According to DD-RSH-CAM with spin-orbit coupling, Zn3V2O8 [Cmce] has a calculated band gap of 5.8 eV. In the lab, it shows a band gap of 2.96 eV (powder, UV-vis absorption edge with integrating sphere).
According to r2SCAN, Cu7Ge [P21/m] has a shear modulus of 49 GPa and a Young's modulus of 134 GPa.
At the r²SCAN+rVV10 level, TlDyS2 (thallium dysprosium sulfide) [R-3m] shows a volume of 26 Å³ per atom.
At the r²SCAN+rVV10 level, the Hg-Tl compound Hg6Tl [R-3] shows a bulk modulus of 30 GPa.
At the r²SCAN+rVV10 level, Hg2MnBr6 (mercury manganese bromide) [P-31m] shows a net magnetic moment of 0.0 μB per atom.
At the r2SCAN level, Cu3TiS4 (copper titanium sulfide) [P-43m] shows a largest atomic moment of 0.14 μB, a magnetisation of 0.06 T, a size of the spin polarisation at Fermi level of 60 % and a lead of parallel spins over the best other order of 4 meV per magnetic atom.
According to RPBE, the (111) surface of DyZrPd6 [Fm-3m] (slab: large) has an adsorption energy of H by RPBE of -0.66 eV, an adsorption energy of CO by RPBE of -1.60 eV and an adsorption energy of H less that of CO by RPBE of 0.93 eV.
According to r²SCAN+U, Al2WO6 (aluminum tungsten oxide) [P-31m] has a shear modulus of 186 GPa and a Young's modulus of 453 GPa.